DyCo(CN)6·4H2O (Cmcm): theory against experiment

Volume: calculated: r2SCAN+rVV10 11.6 Å³/atom | experiment: 12.08 Å³/atom (300 K, diffraction)